Cs2CrO4 (Pnma): calculated and measured properties

Volume
- calculated, PBE0: 21.93 Å³/atom
- calculated, rev-vdW-DF2: 21.01 Å³/atom
- calculated, PBE: 22.56 Å³/atom
- calculated, HSE06: 21.94 Å³/atom
- calculated, PBEsol: 20.69 Å³/atom
- calculated, HSEsol: 20.6 Å³/atom
- calculated, r2SCAN: 21.31 Å³/atom
- calculated, AM05: 21.81 Å³/atom
- calculated, rVV10: 21.01 Å³/atom
- calculated, BEEF-vdW: 23.37 Å³/atom
- calculated, optB88-vdW: 21.03 Å³/atom
- calculated, RPBE: 25.13 Å³/atom
- calculated, BLYP: 23.93 Å³/atom
- calculated, LDA: 19.23 Å³/atom
- expt.: 20.71 Å³/atom (diffraction)

Formation energy
- calculated, vdW-DF2: -2.357 eV/atom
- calculated, vdW-DF-cx: -2.157 eV/atom
- calculated, LDA: -2.286 eV/atom
- calculated, PBE: -2.059 eV/atom
- calculated, rev-vdW-DF2: -2.193 eV/atom
- calculated, SCAN: -2.196 eV/atom
- calculated, PBE+U: -2.116 eV/atom
- calculated, HSE06: -1.861 eV/atom
- calculated, r2SCAN: -2.168 eV/atom
- calculated, PBE0: -1.874 eV/atom
- calculated, LAK: -2.187 eV/atom
- calculated, PBEsol: -2.092 eV/atom
- calculated, HSEsol: -1.927 eV/atom
- calculated, rVV10: -2.229 eV/atom
- expt.: -341.57 kcal/mol, or -2.116 eV/atom (formation enthalpy, 298 K)
- expt.: -341.45 kcal/mol, or -2.1152 eV/atom (formation enthalpy, 298.15 K, solution calorimetry)
- expt.: -1430 kJ/mol, or -2.12 eV/atom (formation enthalpy, 298 K, thermochemical tables)

Density
- calculated, r2SCAN+U: 4.25 g/cm³
- calculated, r2SCANh: 4.27 g/cm³
- calculated, r2SCAN: 4.25 g/cm³
- expt.: 4.237 g/cm³
- expt.: 4.23 g/cm³ (298 K)
- expt.: 4.24 g/cm³